Calculated properties

[PET-MAD-S 1.6 (machine-learned potential)] CNb2 (#164): cell volume per atom = 14 Å3/atom
[PET-OMat-S (machine-learned potential)] B2 TiCo (#221): cell volume per atom = 13 Å3/atom
[MACE-MPA-0 (machine-learned potential)] GaAs (P63/mmc): cell volume per atom = 20 Å3/atom [experiment: GaAs (F-43m): volume 22.59 Å³/atom (diffraction)]
[PET-OMat-S+D3(BJ) (machine-learned potential)] CdMgSSe (R3m): cell volume per atom = 25 Å3/atom
[PET-OMAD-S (machine-learned potential)] Hf2ZrTiN4 (P2/m), +2% biaxial strain in the (001) plane: cell volume per atom = 11 Å3/atom
[DFT-PBEsol] PbBi2SnO6 (R32): cell volume per atom = 17 Å3/atom
[DFT-r2SCAN] InSc3YN5 (#44): cell volume per atom = 12 Å3/atom
[DFT (LDA)] Sn2OH2 (#12), -0.75% (010) biaxial strain: cell volume per atom = 15 Å3/atom
[DFT-PBEsol] Ru2Ta4N3 (#12): cell volume per atom = 12 Å3/atom
[DFT-PBE] ZnCdSi (#187), pressure: 12 GPa: cell volume per atom = 17 Å3/atom
[DFT-PBE] LiInO2 (I41/amd), +2.4% biaxial strain in the (001) plane: cell volume per atom = 11 Å3/atom
[PET-OMat-S (machine-learned potential)] Zr2Ti3N5 (R-3m), at 3 GPa: cell volume per atom = 11 Å3/atom
[PBE+U] Ba3Cr2WO9 (P63/mmc): cell volume per atom = 14 Å3/atom
[SevenNet-l3i5 (machine-learned potential)] Ba2NbSnO6 (P4/mmm), at 5 GPa: cell volume per atom = 14 Å3/atom
[rev-vdW-DF2] ReSnSe4 (#164), pressure: 2 GPa: cell volume per atom = 22 Å3/atom
[PET-MAD-S 1.6+D3(BJ) (machine-learned potential)] zinc-blende ZnO, uniaxial strain ∥ [111]: +0.8%: cell volume per atom = 12 Å3/atom [experiment: unstrained ZnO (P63mc): volume 11.80 Å³/atom (diffraction)]
[rev-vdW-DF2] AgSb2AlTe5 (P3m1): cell volume per atom = 29 Å3/atom
[DFT-PBE] Al3PtPd3Ge (#146): cell volume per atom = 15 Å3/atom
[DFT-PBEsol] SrO2 (#139): cell volume per atom = 14 Å3/atom [experiment: volume 13.76 Å³/atom (diffraction)]
[DFT-PBEsol] SnMnCu2Te4 (#121): cell volume per atom = 28 Å3/atom
[DFT-r2SCAN] SnGe4SeTe4 (#8): cell volume per atom = 28 Å3/atom
[DFT (LDA)] AlCNi3 (#221): cell volume per atom = 10 Å3/atom
[PBE+D3(BJ)] SnHfS4 (#164), +0.8% (0001) biaxial strain: cell volume per atom = 22 Å3/atom
[MEAM (force field)] Cu3Ni (#166), +1% (0001) biaxial strain: cell volume per atom = 12 Å3/atom